Simulation summary

DFT-PBE gives rhombohedral sodium niobium sulfide (NaNbS3) [#161] (remark: doubtful: the cell is unstable against strain in DFT) a single-crystal elastic constant C11 of 79.56 GPa, a single-crystal elastic constant C12 of 43.42 GPa, a single-crystal elastic constant C13 of 29.05 GPa, a single-crystal elastic constant C33 of 54.04 GPa and a single-crystal elastic constant C44 of -1.08 GPa.
DFT (r2SCAN) predicts that Hf [Im-3m] (remark: doubtful: the cell is unstable against strain in DFT) has a single-crystal elastic constant C11 of 75.61 GPa, a single-crystal elastic constant C12 of 119.3 GPa and a single-crystal elastic constant C44 of 61.74 GPa.
PET-OMAD-S (machine-learned potential) predicts that tetragonal niobium aluminum nitride (NbAlN) [#129] has a single-crystal elastic constant C11 of 366.4 GPa, a single-crystal elastic constant C12 of 131.8 GPa, a single-crystal elastic constant C13 of 78.17 GPa, a single-crystal elastic constant C33 of 178.0 GPa and a single-crystal elastic constant C44 of -15.95 GPa.
DFT-PBEsol predicts that tetragonal titanium oxide (TiO2) [#137] (remark: doubtful: the cell is unstable against strain in DFT) has a single-crystal elastic constant C11 of 299.6 GPa, a single-crystal elastic constant C12 of 331.2 GPa, a single-crystal elastic constant C13 of 67.64 GPa, a single-crystal elastic constant C33 of 193.8 GPa and a single-crystal elastic constant C44 of -152.1 GPa.
MACE-MPA-0 (machine-learned potential) predicts that hexagonal copper gallium oxide (CuGaO2) [#194] (keeping the CuInO2 lattice) has a single-crystal elastic constant C11 of 30.78 GPa, a single-crystal elastic constant C12 of 56.86 GPa, a single-crystal elastic constant C13 of 23.83 GPa, a single-crystal elastic constant C33 of 222.5 GPa and a single-crystal elastic constant C44 of 33.94 GPa.
When HfN (Fm-3m) is measured, the C11 is 679 GPa (295 K, neutron scattering). DFT-PBEsol predicts that delta-HfN (remark: doubtful) has a single-crystal elastic constant C11 of 657.0 GPa.
SevenNet-l3i5 (machine-learned potential) predicts that hexagonal AlSc2PAs2 [#187] (remark: doubtful: it relaxed to a cell whose proportions differ from the given one's by over 8%) has a single-crystal elastic constant C11 of 72.20 GPa, a single-crystal elastic constant C12 of 63.88 GPa, a single-crystal elastic constant C13 of 0.36 GPa, a single-crystal elastic constant C33 of 1.60 GPa and a single-crystal elastic constant C44 of 0.00 GPa.
SevenNet-l3i5 (machine-learned potential) predicts that CoGe [Pm-3m] (on the lattice of CoFe) has a single-crystal elastic constant C11 of 237.9 GPa, a single-crystal elastic constant C12 of 245.6 GPa and a single-crystal elastic constant C44 of 70.38 GPa.
SevenNet-0 (machine-learned potential) gives tetragonal NiIrGeSi [#99] a single-crystal elastic constant C11 of 167.7 GPa, a single-crystal elastic constant C12 of 190.4 GPa, a single-crystal elastic constant C13 of 105.3 GPa, a single-crystal elastic constant C33 of 275.9 GPa and a single-crystal elastic constant C44 of 24.28 GPa.
PET-OMAD-S (machine-learned potential) gives tetragonal cesium indium selenide (CsIn4Se3) [#123] a single-crystal elastic constant C11 of 29.92 GPa, a single-crystal elastic constant C12 of 28.34 GPa, a single-crystal elastic constant C13 of 9.04 GPa, a single-crystal elastic constant C33 of 13.39 GPa and a single-crystal elastic constant C44 of 0.55 GPa.
DFT-PBE gives face-centered cubic Nb (remark: doubtful: the cell is unstable against strain in DFT) a single-crystal elastic constant C11 of -18.53 GPa, a single-crystal elastic constant C12 of 255.5 GPa and a single-crystal elastic constant C44 of -51.55 GPa.
DFT-PBE predicts that AuBi2 [P6/mmm] (remark: doubtful: the cell is unstable against strain in DFT) has a single-crystal elastic constant C11 of 62.95 GPa, a single-crystal elastic constant C12 of 84.21 GPa, a single-crystal elastic constant C13 of 26.66 GPa, a single-crystal elastic constant C33 of 126.6 GPa and a single-crystal elastic constant C44 of -10.41 GPa.